MgCd3Zn4O8 (space group Cm), Cu(Zn) (site 1 of 3), 12.5% Cu-doped / DFT (PBEsol) / unit cell dimension a 11.86 Å / lattice parameter b 6.685 Å / lattice constant c 5.320 Å / mean dopant–neighbour distance over the 4 closest atoms 1.988 Å / atomic volume change ΔΩ/Ω0 -0.362 %
rhombohedral BaTiO3 / DFT (r2SCAN) / average volume per atom 13.0 A^3/atom; vs measured: volume 12.84 Å³/atom (diffraction)
CrFe2Al (space group Fm-3m), (110) surface, 4.0 Å film / DFT (PBEsol) (remark: doubtful) / density of states within about 0.2 eV of the Fermi energy 1.175 states/eV per atom / spin polarization around the Fermi energy -4.71 % / largest on-site spin moment 1.425 μ_B
ZnTe (space group F-43m) / DFT (PBEsol) / K0 51 GPa; vs measured: bulk modulus 51 GPa (zincblende)